Formula, Symmetry, System, Method, Remark, Result, measured
Gd2Cu3, I4/mmm, -, r²SCAN, -, largest atomic moment 7.11 μB; magnetisation 0.00 T; size of the spin polarisation at Fermi level 0.0 %; lead of parallel spins over the best other order -7 meV per magnetic atom, -
PtPb4, P4/nbm, -, GGA-PBE, -, volume 28.5 Å³/atom, volume = 26.55 Å³/atom (diffraction)
delafossite AgScO₂, "R-3m, #166", -, r²SCAN, -, volume 13.8 Å³/atom, -
SrPtP(100), "P2₁/c, #14", -, r²SCAN, -, work function 1.20 eV, -
"Si: silicon with 1 N and 2 Si added, structure d5971b", -, -, r²SCAN, -, energy from the start -0.31 eV, -
LiGeBr₃, "R-3, #148", -, r²SCAN+rVV10, -, net moment 0.00 μB/atom, -
Nb₂NiSi₂, "Cm, #8", -, r²SCAN, -, net moment 0.00 μB/atom, -
10^20.35 cm⁻³ Nb-doped WS₂ from growth at 1100 °C and anion share 0.85, -, -, our DFT code (r²SCAN), -, log10 of the holes per cm³ 20.35; supersaturation -0.382 eV, -
ThIr₄B₄, "P4₂/n, #86", interstitial H atom, r²SCAN, -, binding energy of one added H atom -0.63 eV; volume that one added H atom takes up 1.3 Å³; change of the cell's net moment with one H atom added 0.00 μB, -
ordered Ba₀.₅Ca₀.₅F₂, "R-3m, #166", -, r²SCAN, -, theoretical band gap 7.16 eV, -
0.3% Mn-doped Al with 200 nm grains and Σ5(310) GBs, -, -, VASP (PBEsol) with Borisov's relation, -, solute left in the grains 0.292 at%; segregation energy -0.224 eV; log10 of the lifetime in hours -2.03, -
LaIr₃Al₂, "P6/mmm, #191", -, r²SCAN, -, volume 17.5 Å³/atom, -
"D in Ti-doped Ir (10 ppm solute, T = 500 °C, +1.2 GPa applied)", -, -, PBE with harmonic solubility and trapping, positive pressure is hydrostatic tension, log10 of the apparent Sieverts' constant in mol/(m³ Pa^½) -6.32, -
Rh/Ir(111) surface, -, -, VASP (RPBE), -, lowest exchange energy with the second layer -0.02 eV; height of OH above the scaling line -0.07 eV; overpotential of oxygen reduction 1.25 V, -
ScMgGa, "P-62m, #189", -, GGA-PBE, -, energy of formation -0.42 eV/atom, -
2H-PbI₂, -, -, rev-vdW-DF2, -, density 6.01 g/cm³; energy above competing phases -634 meV/atom, "density = 6.16 g/cm³ (hexagonal, 298 K)"
PuCo₃, "C2/m, #12", -, r²SCAN, -, energy of formation -0.05 eV/atom, -
UAu₄Cd₂, "I4/mmm, #139", -, r²SCAN, -, volume 20.3 Å³/atom, -
Hf₂Ga₃, "Fdd2, #43", -, r²SCAN, -, volume 17.4 Å³/atom, volume = 17.53 Å³/atom (diffraction)
Rb₂LiYF₆, "Fm-3m, #225", -, r²SCAN, -, volume 15.5 Å³/atom, -
CuI–CuBr alloy (15% CuBr) doped with Zn to 10^19.5 cm⁻³ and grown at 350 °C at anion share 0.6, -, -, VASP (PBEsol with hybrid band edges), -, acceptor level 0.163 eV, -
(111) carbon face of cubic (3C) SiC with a mixed 2:1 CN/SiH₃ termination, -, -, our DFT code (r²SCAN), -, ionisation potential 8.53 eV; electron affinity 6.82 eV, -
1T-ZrS2, P-3m1, -, r²SCAN, -, volume 24.0 Å³/atom, -
Mn₅Fe₁₃Ga₇Ge₃, "Pmm2, #25", -, r²SCAN, -, energy of formation -0.12 eV/atom, -
Cs₂S₂, "Immm, #71", -, r²SCAN, -, volume 43.1 Å³/atom, volume = 43.97 Å³/atom (diffraction)
BaSi₂, "P6/mmm, #191", -, r²SCAN+rVV10, -, density 4.32 g/cm³; energy above competing phases 43 meV/atom; cohesive energy 4.38 eV/atom; states at Fermi level 0.59 per eV per atom, "BaSi2 (orthorhombic BaSi2 type, Pnma): density = 3.68 g/cm³"
TiCoGa₄Al, "P4/mmm, #123", -, BEEF-vdW, -, density 6.28 g/cm³; states at Fermi level 0.45 per eV per atom, -
Co₂P(110), "Fm-3m, #225", non-spin-polarized, GGA-PBE, -, surface energy 2.06 J/m2, -
"ZnTe, doped with 10^19.42 cm⁻³ As and 10^20.7 cm⁻³ S, grown at 770 °C with anion share 0.3", -, -, VASP (PBEsol with hybrid band edges), -, log10 of the holes per cm³ 19.40; acceptor level 0.0495 eV; log10 of the compensating charge per cm³ 17.94; supersaturation 0.176 eV, -
LiCl, Fm-3m, -, HSE06+D3, -, energy of formation -2.09 eV/atom, formation enthalpy = -408.6 kJ/mol (298 K)
SrPo(BO₃)₂, "R-3, #148", -, r²SCAN+rVV10, -, density 5.27 g/cm³; cohesive energy 5.80 eV/atom, -
AcPd₂Ga₂, "I4/mmm, #139", -, r²SCAN, -, volume 20.8 Å³/atom, -